First-principles data

| formula | symmetry | system | method | calculated band gap [eV] | experiment |
|---|---|---|---|---|---|
| tetragonal SrNa4Te2F2 | #123 | at 2 GPa | rev-vdW-DF2 | 0.16 | - |
| Ni3P2 | P-4m2 | +3% uniaxial strain along [100] | HSE | 0.00 | - |
| monoclinic ordered ReS0.5Te0.75Se0.75 | #6 | - | r²SCAN | 0.00 | - |
| Ag5CuO2Te | P4/mmm | on the lattice of Na5CuO2Te | MN15-L | 0.00 | - |
| tetragonal HgI | #139 | ε_biax = -3% in the (001) plane, all other strains zero | GW (G₀W₀@r2SCAN) | 2.57 | HgI (I4/mmm): band gap = 2.37 eV (at 300 K, by optical absorption, on a single crystal) |
| orthorhombic Nb6TaZr | #38 | under +3.6% shear between [001] and [010] | TASK | 0.00 | - |
| rhombohedral MgGaInO4 | #160 | (0001) in-plane biaxial strain of -1.6% | PBEsol0 | 4.45 | - |
| monoclinic ScYLi2Se4 | #10 | - | PBE0 | 2.80 | - |
| CrOCl | - | 2D form, uniaxially strained in-plane by +0.5%, normal to a shortest lattice vector | LAK | 1.89 | - |
| rhombohedral TiMn2ZnO6 | #146 | ε_biax = +1.5% in the (0001) plane, all other strains zero | r2SCAN+rVV10 | 1.12 | - |
| B20 FeSi | - | (110) in-plane biaxial strain of -3% | HSE | 1.44 | unstrained FeSi (B20, P213): band gap = 0.06 eV (approximate value) |
| tetragonal Zn2NiCo11Ru2 | #139 | - | PBEsol+DMFT | 0.00 | - |
| tetragonal MnLaSiN | #129 | under uniaxial strain of -1.2% in the [001] direction | GGA-PBEsol | 0.00 | - |
| tetragonal VAs | #109 | - | PBEsol+SOC | 0.00 | VAs (Pnma): band gap = 0 eV (metallic, no gap) |
| SrFe2Se6 | P-31m | - | mTASK | 0.00 | - |
| 4H-ZnS | - | (11-20) in-plane biaxial strain of -0.5% | GGA-PBEsol | 2.14 | unstrained ZnS (4H, P63mc): band gap = 3.85 eV |
| trigonal ordered Ba1.5Ca0.5HfS4 | #164 | - | HSE | 3.20 | - |
| orthorhombic ordered ZrI2.5Br0.5 | #38 | - | HSE06+D3(BJ) | 0.63 | - |
| hexagonal perovskite NiBaO3 | - | (0001) in-plane biaxial strain of +2% | DFT-LDA | 1.19 | - |
| orthorhombic GeCl2F2 | #43 | - | GW (G₀W₀@HSE06) | 9.03 | - |
| rhombohedral In3MgCa3Sr | #166 | R-3m chemical order, 50% hetero-pairs | HSE | 0.00 | - |
| monoclinic TaNa3F8 | #15 | at 6 GPa | HSE | 6.79 | - |
| tetragonal TiZnN2 | #141 | - | DFT-LDA | 0.00 | - |
| Be3Hg5S7Se | P3m1 | - | B3LYP | 0.54 | - |